DFT results

## cesium barium iodide (CsBaI₃) (space group Pnma, orthorhombic), (001) surface plane, 10.1 Å film
WC results
VBM depth below vacuum: 5.34 eV

## BGeLiO₄ (space group I4̄, tetragonal), (100) surface plane, 6.8 Å film
r²SCAN results
VBM depth below vacuum: 5.91 eV

## ZrGeTe (space group P4/nmm), (100) surface, 7.7 Å film
r²SCAN results
VBM depth below vacuum: 4.60 eV

## wurtzite OZn (space group P6₃mc, hexagonal), (101̄0) surface plane, 11.4 Å film
LDA results
VBM depth below vacuum: 6.15 eV
lab value: ionisation energy = 7.82 eV ((10-10) face)